DFT results

[EAM (force field)] Ag₂Ni in #71: bulk modulus = 119 GPa
[PET-MAD-S 1.6 (machine-learned potential)] AsAlNSb in #160: average volume per atom = 20.6 A^3/atom
[MACE-MPA-0 (machine-learned potential)] GaBP₂ in #156: formation energy from the elements = -0.12 eV atom⁻¹
[GGA-PBE] AuCu in Amm2: DOS near E_F (about ±0.2 eV) = 0.266 states/eV per atom, avg. Fermi velocity v_F = 11.29 10⁵ m/s
[LDA (VWN)] cubic cobalt(II,III) oxide: maximum local spin moment = 2.131 Bohr magnetons [experiment: ordered moment 3.26 μB (spinel, for Co, 4.2 K, Co2+ on tetrahedral A sites)]
[GGA-PBEsol] SnCu in #194, at the lattice parameters of AuSn: DOS near E_F (about ±0.2 eV) = 0.403 states/eV per atom, avg. Fermi velocity v_F = 10.19 10⁵ m/s, G_VRH = 18.75 GPa, Young's modulus (Voigt–Reuss–Hill average) = 45.10 GPa, elastic tensor component C11 = 53.99 GPa, elastic tensor component C12 = 20.63 GPa
[LDA] GaCo₃Mn₃Ge in #99: DOS near E_F (about ±0.2 eV) = 0.928 states/eV per atom, spin polarization around the Fermi energy = 4.68 %, maximum local spin moment = 2.560 Bohr magnetons
[rigid-ion Morse (force field)] clinoenstatite (magnesium metasilicate): average volume per atom = 10.7 A^3/atom [experiment: volume 10.61 Å³/atom (diffraction)]